First-principles data

We ran PW91 on cubic Br4LiNa3 in P-43m, #215 and found that its theoretical min. direct gap is 4.409 eV.
When cinnabar (HgS) is calculated with PBE+D4, the theoretical min. direct gap is 1.254 eV. As measured, it has a band gap of 2.0 eV (hexagonal, 300 K).
We ran HSE06@PBE on orthorhombic InSr2Te5Y in Cmc2_1, #36 and found that its theoretical min. direct gap is 1.486 eV.
We ran r²SCAN on tetragonal Se4TiZr in P-4m2, #115 (at 4.5 GPa) (remark: doubtful: the gap is so narrow that the bands may be crossed or inverted) and found that its theoretical min. direct gap is 0.335 eV.
We ran HSE06 on a nanosheet of MoS2 (+1.6% biaxial strain in its plane) and found that its theoretical min. direct gap is 2.096 eV.
When triclinic O4Rb4Sn in P-1, #2 (+2% uniaxial strain along [100]) is calculated with PBEsol0, the theoretical min. direct gap is 4.374 eV.
We ran HSE06@PBE on a nanosheet of BiS3Sb and found that its theoretical min. direct gap is 1.957 eV.
We ran HSE03 on a sheet of GaSbSeTe2 (on the lattice of InSbSeTe2) and found that its theoretical min. direct gap is 1.227 eV.
When Sc2ZnSiO6 in P21/c (+2.25% shear strain between [100] and [010]) is calculated with HSEsol, the theoretical min. direct gap is 6.263 eV.
We ran r2SCAN+D3(BJ) on cassiterite (O2Sn) (+2.4% biaxial strain in the (110) plane) and found that its theoretical min. direct gap is 1.351 eV. As measured, unstrained O2Sn (P42/mnm) has a band gap of 3.6 eV (300 K, optical).
When orthorhombic CsHf2O6Sc in Amm2, #38 is calculated with PBE, the theoretical min. direct gap is 3.675 eV.
We ran r²SCAN on B4NP3 in R3m and found that its theoretical min. direct gap is 1.135 eV.